{"compound": "WFe2Zn", "space_group": "Fm-3m", "system": "no spin", "method": "r2SCAN", "V/N [A^3/atom]": 12.1}
{"compound": "HgTaO3", "space_group": "P-4c2", "method": "HSE06", "calculated direct band gap [eV]": 4.48}
{"compound": "alpha-SnO", "space_group": "P4/nmm", "method": "PBE0", "E_f [eV atom⁻¹]": -1.22, "experimental value": "formation enthalpy -1.482 eV/atom (298 K)"}
{"compound": "Ti4NbN5", "space_group": "C2/m", "method": "r2SCAN", "rigidity modulus [GPa]": 188, "Young modulus [GPa]": 468}
{"compound": "ZnMn2WN4", "space_group": "P-42m", "method": "HSE06", "calculated direct band gap [eV]": 2.47, "theoretical density [g/cm^3]": 6.81, "ΔE vs. competing phases [meV per atom]": 15}
{"compound": "AlSi2C4P", "space_group": "I-42m", "method": "r2SCAN", "rigidity modulus [GPa]": 188, "Young modulus [GPa]": 438}
{"compound": "CuAu-I ordered InGaAs2", "space_group": "P-4m2", "system": "temperature: 300", "method": "HSE06", "largest principal value of the lattice thermal conductivity tensor at 300 K (HSE06, phonon BTE) [W/(m K)]": 23.32, "directionally averaged lattice thermal conductivity κ_L of the isotopically pure crystal at 300 K from the HSE06 phonon BTE [W/(m K)]": 22.29, "relative contribution of four-phonon processes to the scattering of heat-carrying modes at 300 K, from the Boltzmann transport equation with HSE06 [%]": 11.0, "HSE06 BTE mean free path Λ_50 at 50% thermal conductivity accumulation at 300 K [nm]": 240.6, "κ_lat (a axis, 300 K, HSE06 BTE) [W/(m K)]": 23.32, "b-axis lattice thermal conductivity at 300 K (HSE06, phonon BTE) [W/(m K)]": 23.32, "experimental value": "In0.5Ga0.5As (alloy, F-43m): thermal conductivity 0.05 W/(cm K), or 5 W/(m K) (polycrystal, lattice part, minimum of the alloy series)"}
{"compound": "ZnSiSb2", "space_group": "I-42d", "system": "temperature: 300", "method": "r2SCAN", "LTC in the direction of easiest heat flow at 300 K from the phonon Boltzmann equation at the r2SCAN level [W/(m K)]": 20.89, "directionally averaged lattice thermal conductivity κ_l at 300 K for a monoisotopic composition (Peierls–Boltzmann equation, r2SCAN) [W/(m K)]": 21.06, "fractional four-phonon contribution to the inverse lifetime of heat-carrying phonons at 300 K from Boltzmann transport theory at the r2SCAN level [%]": 13.4, "Λ at κ_cum/κ_L = 0.5 (r2SCAN phonon BTE, 300 K) [nm]": 407.0, "phononic thermal conductivity κ_ph parallel to the crystallographic a axis at 300 K from the BTE at the r2SCAN level [W/(m K)]": 20.89, "κ_ph(300 K) parallel to b from the Peierls–Boltzmann equation at the r²SCAN level [W/(m K)]": 20.89}
{"compound": "Ta2Fe4GaAl", "space_group": "P4/mmm", "method": "r2SCAN", "magnetic moment per atom [μB/atom]": 0.00}
{"compound": "PdSiSe3", "space_group": "C2/m", "system": "(100) slab", "method": "r2SCAN+rVV10", "surface energy per unit area [J/m^2]": 0.17}
{"compound": "Ti7SiO16", "space_group": "R-3", "method": "r2SCANh", "remark": "without LO-TO splitting", "highest-frequency Γ mode without LO–TO splitting [cm⁻¹]": 752}
{"compound": "Ca4AgO5", "space_group": "I4/m", "method": "r2SCAN", "polarised reflectance contrast ΔR at 633 nm [points]": 8, "average interband ε_2 from 800 to 2500 nm": 1.3, "mean absorption cross section per unit volume of a small sphere in water at wavelengths from 700 to 1350 nm [μm² per μm³]": 17.9, "mean absorption cross section per unit volume of a small sphere in water at wavelengths from 400 to 700 nm [μm² per μm³]": 9.0}
{"compound": "K2Ge2O3", "space_group": "I213", "system": "carriers: both", "method": "a thermal average over PBEsol's bands (fitted to HSE06's)", "hole conductivity effective mass (HSE06 bands) [m0]": 0.348}
{"compound": "beta-GaSe", "space_group": "P63/mmc", "method": "vdW-DF-cx", "magnetic moment per atom [μB/atom]": 0.00}
{"compound": "Be2GeO4", "space_group": "Pnma", "method": "Boltzmann equation in r2SCAN", "Wigner coherence term as a fraction of the total lattice thermal conductivity at 300 K (r2SCAN, Boltzmann transport) [%]": 0.74, "highest-to-lowest directional ratio of lattice thermal conductivity κ_l at 300 K obtained by solving the BTE with r2SCAN force constants": 1.47, "lattice thermal conductivity along the least conductive direction at 300 K (BTE, r2SCAN) [W/(m K)]": 35.73, "r2SCAN BTE mode-averaged phonon linewidth normalized by frequency at 300 K [%]": 0.47, "isotropic average of the lattice thermal conductivity tensor at 300 K (Boltzmann transport, r2SCAN meta-GGA) [W/(m K)]": 43.73}
{"compound": "WAl2C2", "space_group": "P63/mmc", "method": "HSE06", "theoretical density [g/cm^3]": 7.51, "ΔE vs. competing phases [meV per atom]": 152}
{"compound": "Rb3KBa4Ti4Nb4O24", "space_group": "R3m", "method": "r2SCAN", "low-frequency dielectric constant": 33.3}
{"compound": "TiMo2Ga", "space_group": "P42/mmc", "method": "r2SCAN", "theoretical density [g/cm^3]": 8.41, "cohesive energy (E_coh) [eV atom⁻¹]": 4.93, "total DOS at the Fermi energy [per eV per atom]": 1.045}
{"compound": "Ac2BeO4", "space_group": "P21/c", "method": "r2SCAN", "remark": "without LO-TO splitting", "highest-frequency Γ mode without LO–TO splitting [cm⁻¹]": 808}
{"compound": "Rb4Pt3S5", "space_group": "P63/mcm", "system": "temperature: 300", "method": "Boltzmann equation in r2SCAN", "isotropic average of the lattice thermal conductivity tensor at 300 K (Boltzmann transport, r2SCAN meta-GGA) [W/(m K)]": 0.72, "lattice thermal conductivity along the least conductive direction at 300 K (BTE, r2SCAN) [W/(m K)]": 0.46, "highest-to-lowest directional ratio of lattice thermal conductivity κ_l at 300 K obtained by solving the BTE with r2SCAN force constants": 1.83, "mean fractional phonon linewidth ⟨Γ/ω⟩ at T = 300 K from r²SCAN [%]": 2.4, "r2SCAN coherence fraction κ_C/(κ_P + κ_C) at 300 K [%]": 18}
{"compound": "PbPtS3", "space_group": "Pnma", "system": "temperature: 600, bands: hse06, carriers: electrons, doping: 19", "method": "AMSET without the carriers' screening of phonons (r2SCAN's bands fitted to HSE06's, with spin-orbit coupling)", "Seebeck coefficient calculated with AMSET at 600 K and an electron concentration of 10¹⁹ cm⁻³ [μV/K]": -430, "peak n-type thermoelectric power factor S²σ at 600 K from AMSET [μW/(cm K²)]": 18.6, "maximum n-type power factor along the best axis at 600 K (AMSET) [μW/(cm K²)]": 28.3, "thermoelectric power factor (PF) anisotropy ratio, best/worst axis, with electron doping optimised for the best axis (AMSET, T = 600 K)": 2.7, "ZT at optimal n-type doping (T = 600 K, assumed κ_L)": 0.78}
{"compound": "RuIr3In4", "space_group": "Im-3m", "method": "r2SCAN+rVV10", "theoretical density [g/cm^3]": 14.36, "ΔE vs. competing phases [meV per atom]": 56, "cohesive energy (E_coh) [eV atom⁻¹]": 5.16, "total DOS at the Fermi energy [per eV per atom]": 0.22}
{"compound": "1T-PtS2", "space_group": "P-3m1", "method": "rev-vdW-DF2", "V/N [A^3/atom]": 18.2, "experimental value": "volume 18.26 Å³/atom (diffraction)"}
{"compound": "Rb2Ni3O7", "space_group": "P-1", "method": "r2SCAN+U+rVV10", "V/N [A^3/atom]": 12.9}
{"compound": "Lu3SiSe2", "space_group": "Immm", "system": "spin-orbit: if heavy", "method": "the bands' velocities (r2SCAN, with PBEsol's spin-orbit correction)", "r2SCAN plasma frequency [eV]": 4.27}
{"compound": "NaMnF3", "space_group": "Pnma", "method": "PBEsol, on the structure from r2SCAN+U", "ε_∞ (PBEsol)": 2.62}
{"compound": "Cs2Zn3Te4", "space_group": "Ibam", "method": "r2SCAN", "calculated E_g [eV]": 2.14}
{"compound": "Ta2WB2", "space_group": "P4/mbm", "method": "r2SCAN", "magnetic moment per atom [μB/atom]": 0.00}
{"compound": "Bi2Sb", "space_group": "I4/mmm", "system": "(101) slab", "method": "r2SCAN+rVV10", "work function Φ [eV]": 4.15}
{"compound": "HfGe2", "space_group": "Fddd", "system": "(311) slab", "method": "r2SCAN", "work function Φ [eV]": 4.28}
{"compound": "NaAg3Bi2Ni4V6O24", "space_group": "C2/c", "method": "r2SCAN+U", "remark": "the magnetic order is undecided", "largest local moment [Bohr magnetons]": 1.70, "magnetisation μ_0M [T]": 0.00, "magnetic energy difference ΔE = E_other − E_FM (lowest-energy other order) [meV per magnetic atom]": -1}
{"compound": "cinnabar HgTe", "space_group": "P3121", "system": "temperature: 300", "method": "Boltzmann equation in r2SCAN+rVV10", "r2SCAN BTE mode-averaged phonon linewidth normalized by frequency at 300 K [%]": 9.20}